Calculated properties

Crystal	Space group	Method	Bulk modulus [GPa]	measured
CsGe4Nb16Te16	P4/m	r2SCAN+rVV10	27	-
Sc2Ta3Hg2C4	R-3m	DFT (r2SCAN)	154	-
Sr4Ti3GeO12	P4/mnc	DFT (r2SCAN)	189	-
Zr2MoO6	P-1	r2SCAN+U	229	-
Co5Pt4	C2/m	DFT (r2SCAN)	223	-
V6WRu	P4/mmm	DFT (r2SCAN)	222	-
HfSb2	Cmcm	r2SCAN+rVV10	71	-
FeCoAlB	F-43m	DFT (r2SCAN)	251	-
Hf2Cd2N	P-3m1	DFT (r2SCAN)	121	-
ThNiCu2	R-3m	DFT (r2SCAN)	128	-
Ti5Fe2Ru8Sn2Si3	I4/mmm	r2SCAN+rVV10	229	-
GaS	R3m	DFT (r2SCAN)	25	GaS (P63/mmc): bulk modulus 37 GPa
AgAl3P2S2	Pmc21	DFT (r2SCAN)	78	-
Ba3ZnV4(PO4)8	P1	r2SCAN+U	61	-
Ge31MoAsTe7Se24	Cm	r2SCAN+rVV10	39	-
Nd2Te3O12	C2/c	DFT (r2SCAN)	86	-
La8ScTi3Ru4O24	P-1	DFT (r2SCAN)	187	-
Au3GaAl8	Pm-3m	DFT (r2SCAN)	108	-
Fe5CoGa2	Pbam	DFT (r2SCAN)	163	-
NiP4	P21/c	DFT (r2SCAN)	99	-
WTc4CoIr2	Amm2	DFT (r2SCAN)	313	-
KTi6N8	P21/m	DFT (PBEsol)	123	-
GdYBi22Cu8O48	P1	r2SCAN+U	58	-
Fe2O3	C2/m	DFT (r2SCAN)	75	Fe2O3 (corundum type (alpha), R-3c): bulk modulus 225 GPa (single crystal, single-crystal XRD compression)